First-principles data

Within r2SCAN+rVV10, Al1 As1 Se2 Zn2 (Cmc2$_1$) is found to have a calculated band gap of 2.17 eV. Within HSE06 hybrid DFT, Mg2 O3 Ti1 (P6$_3$/mmc) is found to have a calculated band gap of 1.90 eV. Within HSE06 hybrid DFT, Na8Pd4TeS7 (Cm) is found to have a calculated band gap of 0.88 eV. Within r2SCAN meta-GGA, GaGe8As (Imm2) is found to have a calculated band gap of 0.35 eV. K2TaSbO6 (Fm-3m) was studied in HSE06 hybrid DFT, where its calculated band gap equals 4.50 eV. As1 Cd1 Sb1 (I2$_1$2$_1$2$_1$) was studied in HSE06 hybrid DFT, where its calculated band gap equals 0.46 eV. Re1 S2 Se2 Tc1 (P-1) was studied in HSE06 hybrid DFT, where its calculated band gap equals 0.74 eV. Within HSE06 hybrid DFT, Al1 N4 Ta1 Zn2 (I-42m) is found to have a calculated band gap of 3.86 eV. Within r2SCAN+rVV10, As3 Ga1 Ge1 Hg1 Si4 (P1) is found to have a calculated band gap of 0.93 eV. Within HSE06 hybrid DFT, B2 La2 Mg1 O7 (P-42$_1$m) is found to have a calculated band gap of 6.50 eV. Within HSE06 hybrid DFT, RhSiSe (Pbca) is found to have a calculated band gap of 1.24 eV. Within HSE06 hybrid DFT, Cs2 Cu3 F12 Sn1 (P2$_1$/c) is found to have a calculated band gap of 4.90 eV. Within DD-r2SCANH with spin-orbit coupling, Hg3 I2 Te2 (Cmm2) is found to have a calculated band gap of 1.76 eV. In experiments on Hg3 I2 Te2 (monoclinic, C2/c), the band gap is 2.1 eV. La4 O5 Te1 (I-4m2) was studied in HSE06 hybrid DFT, where its calculated band gap equals 2.08 eV. O6 Sb1 Ti1 Y1 (P312) was studied in HSE06 hybrid DFT, where its calculated band gap equals 4.64 eV. Within r2SCAN meta-GGA, Cd1 I4 Mg1 (I-4) is found to have a calculated band gap of 3.41 eV. Within HSE06 hybrid DFT, Nb3 O6 Zr1 (R-3) is found to have a calculated band gap of 1.93 eV. C1 F6 O1 (Cmc2$_1$) was studied in HSE06+D3, where its calculated band gap equals 6.52 eV. Al1 In1 Mg1 O8 Zn4 (R3m) was studied in r2SCAN meta-GGA, where its calculated band gap equals 1.63 eV. PbTa$_2$O$_6$ (lead metatantalate) (P4/mmm) was studied in HSE06 hybrid DFT, where its calculated band gap equals 3.43 eV. gamma-bismuth triborate was studied in HSE06 hybrid DFT, where its calculated band gap equals 4.94 eV. Measurements on BiB3O6 (C2) find a band gap of 4.55 eV (single crystal). Within HSE06 hybrid DFT, Cl3 F3 Ge1 Zn2 (Pna2$_1$) is found to have a calculated band gap of 5.37 eV. Ba1 La1 O6 Sc1 Zr1 (P2$_1$) was studied in HSE06 hybrid DFT, where its calculated band gap equals 5.48 eV. Within HSE06 hybrid DFT, O3 Rb1 Te1 (Fm-3m) is found to have a calculated band gap of 0.51 eV. Pt1 Si2 (Cmce) was studied in r2SCAN meta-GGA, where its calculated band gap equals 0.00 eV. MoO$_3$ (molybdenum trioxide) (Pmc2$_1$) was studied in HSE06 hybrid DFT, where its calculated band gap equals 3.09 eV. In experiments on MoO3 (Pnma), the band gap is 2.9 eV (crystalline). Within r2SCAN meta-GGA, La1 O7 Sm1 Zr2 (Imma) (remark: 4f levels left out) is found to have a calculated band gap of 4.16 eV. Hf1 Ir2 (Fm-3m) was studied in r2SCAN meta-GGA, where its calculated band gap equals 0.00 eV. Ba3 Mg1 S3 Te2 (P2$_1$) was studied in r2SCAN+rVV10, where its calculated band gap equals 0.80 eV. Ga2 Ge1 Mg1 N4 (I-42m) was studied in DD-r2SCANH with spin-orbit coupling, where its calculated band gap equals 4.03 eV. Within DFT (PBEsol), Ir1 Mn1 P8 (C2/c) is found to have a calculated band gap of 0.45 eV. Within HSE06 hybrid DFT, Si3As4 (P21/m) is found to have a calculated band gap of 1.77 eV.